According to PET-OMat-S (machine-learned potential), VW4Si10 (Fmmm) has a modulus of rigidity (Hill average) of 152.9 GPa, a VRH-averaged elastic modulus E of 367.7 GPa, a Voigt-Reuss-Hill Poisson ratio ν_VRH of 0.202, an isotropic aggregate VP of 6.854 km/s, a S-wave velocity of the polycrystalline material of 4.188 km/s and an elastic-constant Debye temperature TD of 577.6 K. At the r2SCAN level, a neutral Ge-on-P antisite in NaGeP (P3m1) (72-atom cell) shows an average outward movement of the atoms coordinating the defect site of 0.125 Å and a maximum host-atom displacement of 0.139 Å. According to PBEsol, a mercury dopant on a cadmium site (Hg_Cd) in rhombohedral Cd2Zn3O5 (#166) (site fraction 1/8) has a substitutional energy of 1.82 eV. According to TM, hexagonal Sc3Zr3MnBiSb (#174) has a density of states within about 0.4 eV of the Fermi energy of 0.967 states/eV per atom, a spin polarisation in the vicinity of the Fermi level of 22.46 % and a largest on-site spin moment of 2.177 μ_B. According to r2SCAN, I substituting for Se in W3Se2Te4 (P-6m2) (1 in 8) (remark: doubtful) has a calculated largest energy gap near the Fermi level of 0.327 eV. According to MS1, a bismuth dopant on a tin site (Bi_Sn) in hexagonal Nb4SnC2P (#187) (site fraction 1/4) (remark: doubtful: it includes the strain energy of another functional's geometry) has a substitutional energy of 0.86 eV. At the rVV10 level, a neutral tellurium-on-hafnium antisite defect (Te_Hf) (3-fold site) in trigonal Hf3S4Te2 (#164) (36-site supercell) shows a density of states within about 0.4 eV of the Fermi energy of 0.197 states/eV per atom. At the r2SCAN+rVV10 level, C substituting for N (site 2 of 5) in Zr3Ti5N8 (F222) (1 in 16) shows a density of states within about 0.4 eV of the Fermi energy of 0.403 states/eV per atom. At the LDA level, Al substituting for Mn in CsMnAs (P4/nmm) (1 in 8) (remark: doubtful: the cell's symmetry or starting geometry may have kept it from a lower structure) shows a density of states within about 0.4 eV of the Fermi energy of 0.443 states/eV per atom, a spin polarisation in the vicinity of the Fermi level of -3.08 % and a net spin magnetization integrated over the cell of 4.198 μ_B. According to HSE06, a neutral arsenic-on-magnesium antisite defect (As_Mg) (12-fold site) in triclinic MgPd4As2 (#1) (28-site supercell) has a density of states within about 0.4 eV of the Fermi energy of 0.313 states/eV per atom. According to r2SCAN, a neutral cobalt-on-nickel antisite defect (Co_Ni) (site 4 of 7) in orthorhombic CoPdNi10 (#44) (36-site supercell, all Δμ = 0 relative to the elemental phases) has a defect formation enthalpy ΔHf of -0.17 eV. At the MACE-MPA-0 (machine-learned potential) level, an oxygen dopant on a sulfur site (O_S) in monoclinic Li6S2Se (#12) (site fraction 1/8) shows a substitutional energy of -0.41 eV. According to HSE06, Zn substituting for Cu in Sr2Cu2CoO2S2 (I4/mmm) (1 in 8) (remark: doubtful: the cells may be in different spin or electronic states, so their differences needn't come from the stated change) has a net spin magnetization integrated over the cell of 8.998 μ_B and a largest on-site spin moment of 2.542 μ_B. At the PBEsol level, neutral interstitial zinc (Zn_i) in trigonal La2Pd3Zn6 (#157) (33-site supercell, all Δμ = 0 relative to the elemental phases) shows a defect formation enthalpy ΔHf of 0.70 eV. Experimentally, SiP (Cmc21) has a band gap of 1.71 eV. According to HSE06+D3(BJ), SiP (P-3m1) has a calculated largest energy gap near the Fermi level of 1.044 eV and a calculated HOMO-LUMO gap of 1.044 eV. According to r2SCAN, a neutral aluminum-site vacancy (V_Al) (site 3 of 3) in triclinic InGa3Al3Sb7 (#1) (28-site supercell, all Δμ = 0 relative to the elemental phases) (remark: doubtful) has a defect formation enthalpy ΔHf of 2.72 eV. At the HSE06 level, tetragonal HfMoWO9 (#99) shows an average volume per atom of 14.9 Å3/atom. According to PBEsol, a (1 0 0)-oriented surface of monoclinic TlNbOF4 (#5) (4.6 Å slab) has a surface energy σ of 0.14 J m-2. At the PBEsol level, a (0001) film of Rh2In3 (about 11 Å thick, with Ga for the outermost In) shows a work function φ of 4.72 eV. According to PBEsol, the (001) surface of VAu3 (P4/nmm) (13.3 Å film) has a work function φ of 5.10 eV. According to TM, a (0001)-oriented surface of hexagonal Au2Sb (#194) (17.1 Å slab) has a work function φ of 4.61 eV. According to r2SCAN+rVV10, a (0 1 0)-oriented surface of orthorhombic Sc6NiGa5 (#65) (6.9 Å slab) (remark: doubtful: the result may have an error that comes from the set-up or the analysis) has a work function φ of 4.29 eV. At the r2SCAN level, the (11-20) surface of InSnBi (P3m1) (6.8 Å film) (remark: doubtful) shows a density of states within about 0.2 eV of the Fermi energy of 0.297 states/eV per atom. According to PBEsol+DMFT, a sheet of ZrVSe4 (P2/m) (1 layer) has a largest persistent d-electron local moment in the paramagnet of 1.142 μ_B, a highest instantaneous on-site magnetic moment of the d electrons of 2.033 μ_B and a quasi-particle mass in units of the bare band mass of 1.993.